First-principles data

PBE0 run on cubic EuO [Fm3̄m, cubic] finished: Debye temperature = 352 K; vs measured: Debye temperature = 350 K
HSE06+D3 run on hexagonal Co₂Al₅ [P6₃/mmc, hexagonal] finished: Debye temperature = 677 K; vs measured: Debye temperature = 601 K (single crystal, calorimetric, relaxation calorimetry)
HSE06+D3 run on fcc Rh finished: Debye temperature = 544 K; vs measured: Debye temperature = 480 K (fcc)
r2SCAN0 run on A15 Nb₃Ir finished: Debye temperature = 428 K; vs measured: Debye temperature = 377 K (calorimetric, specific heat)